GW (G0W0 from PBE) gives Br1 Cs1 O6 Ti1 [P312, #149] a calculated band gap E_g of 2.97 eV.

r2SCAN0 gives S3 Se2 Te1 Tl3 Y3 [Cm, #8] a calculated band gap E_g of 2.71 eV.

PBEsol+SOC predicts that B1 Pd2 [Pnnm, #58] (+1% uniaxial deformation along [001]) has a calculated band gap E_g of 0.00 eV.

rVV10 gives Ca2 In1 Pd3 [R-3m, #166] a calculated band gap E_g of 0.00 eV.

DFT-r2SCAN gives Br2 Cl2 Cs2 Pt1 [Pmm2, #25] ((001) biaxial strain, ε = -3%) a calculated band gap E_g of 2.14 eV.

HSE03 gives C1 La4 S2 [Cmmm, #65] a calculated band gap E_g of 0.00 eV.

DFT-HSE06 predicts that Ag1 Cu1 [I41/amd, #141] has a calculated band gap E_g of 0.00 eV.

DFT (LDA) gives Pd2 Zr1 [Fddd, #70] a calculated band gap E_g of 0.00 eV.

When Mn3Ge (phase not stated) is measured, the band gap is 0 eV (a metal, no gap). DFT-PBEsol predicts that Mn3Ge [I4/mmm] (remark: not the ground state) has a calculated band gap E_g of 0.00 eV.

DFT-HSE06 gives Ba2 Cu1 N1 Pt1 [P4/mmm, #123] a calculated band gap E_g of 0.00 eV.

In the lab, unstrained As2 S1 Se2 (amorphous) shows an optical gap of 1.62 eV (298 K, glass; edge at 15% transmission, 0.178 cm thick (absorption about 8 cm-1), optical transmission). DFT (LDA) gives As2 S1 Se2 [R-3m, #166] ((0001) biaxial strain, ε = -3%) a calculated band gap E_g of 0.39 eV.

HISS+SOC gives Hf1 N2 Ti2 [Immm, #71] a calculated band gap E_g of 0.00 eV.

r2SCAN+SOC gives WPt2 [Immm] a calculated band gap E_g of 0.00 eV.

In experiments on TiO2 (P42/mnm), the band gap is 3.05 eV (rutile, 298 K). DFT-HSE06 predicts that rutile titanium(IV) oxide has a calculated band gap E_g of 3.44 eV.

In experiments on Al2 Ga1 N3 (alloy, P63mc), the band gap is 4.87 eV (film, optical transmittance and reflectance). DFT-HSE06 predicts that Al2 Ga1 N3 [P4/nmm, #129] (under an applied pressure of 20 GPa) has a calculated band gap E_g of 4.38 eV.

DD-r2SCANH+SOC gives VFe4AlSi2 [R-3m] a calculated band gap E_g of 0.92 eV.